Computed values

Within DFT (LDA), CdI2-type germanium(II) iodide (space group P-3m1) is found to have a cell volume per atom of 33.0 Å³ per atom. In experiments on GeI2 (P-6m2), the volume is 32.94 Å³/atom (diffraction).